Calculated properties

## orthorhombic Cu1 S3 Ta1 (Pnma, No. 62)
HSE06+D3 results
calculated E_g^dir: 1.16 eV
calculated band gap including spin-orbit coupling: 1.13 eV
mass per unit volume: 6.05 g/cm^3
ΔE vs. competing phases: 18 meV per atom
measured: optical gap = 1.0 eV (roughly, at an unstated temperature, by diffuse reflectance, on a powder), band gap = 1.24 eV (photoluminescence)

## orthorhombic Al5 Ge1 (Cmmm, No. 65)
r2SCAN meta-GGA results
shear modulus: 23 GPa
Young's modulus of elasticity: 62 GPa

## tetragonal Cl32 Li24 Mn3 Pb1 (I4/mmm, No. 139)
r²SCAN+U results
cell volume per atom: 18.6 Å³/atom

## D022 TiAl3
the RPA on formation and cohesion (on r²SCAN's orbitals) results
remark: from hcp Ti
RPA formation energy: -0.40 eV atom⁻¹
measured: formation enthalpy = -142.3 kJ/mol (γ)

## tetragonal Co5 Ni4 (I4/mmm, No. 139)
r2SCAN meta-GGA results
shear modulus: 100 GPa
Young's modulus of elasticity: 261 GPa

## (2 0 1)-oriented orthorhombic As3 Sc4 Se1 surface (Cmmm, No. 65)
r2SCAN meta-GGA results
surface energy γ: 0.67 J m⁻²

## rhombohedral In16 Nb15 O48 Os1 (R3, No. 146)
r²SCAN+rVV10 results
shear modulus: 24 GPa
Young's modulus of elasticity: 62 GPa

## hexagonal Ba1 In3 Pd2 (P6/mmm, No. 191)
r2SCAN meta-GGA results
mass per unit volume: 8.03 g/cm^3
ΔE vs. competing phases: 47 meV per atom
E_coh per atom: 3.51 eV atom⁻¹
density of states at the Fermi level: 0.58 per eV per atom

## trigonal Bi3 Pt2 Te1 (P-3m1, No. 164)
r²SCAN+rVV10 results
formation energy per atom: -0.30 eV atom⁻¹

## Ba4SrSn11O16 (Pm)
r²SCANh results
formation energy per atom: -1.92 eV atom⁻¹

## trigonal Ca1 Mg17 S18 Se18 Zn18 (P3m1, No. 156)
r²SCANh results
calculated band gap including spin-orbit coupling: 3.05 eV
mass per unit volume: 3.65 g/cm^3
ΔE vs. competing phases: 34 meV per atom

## triclinic Ca1 Ni1 O7 P2 (P-1, No. 2)
r²SCAN+U results
elongation of the Wulff shape: 1.173
flatness of the minimum-surface-energy crystal shape: 1.41
proportion of the equilibrium particle surface occupied by the dominant facet type: 26 %
mean specific surface energy of the Wulff polyhedron: 0.56 J m⁻²
formation energy at a particle size of 5 nm: -2.547 eV atom⁻¹
sphericity Ψ of the equilibrium particle shape: 0.85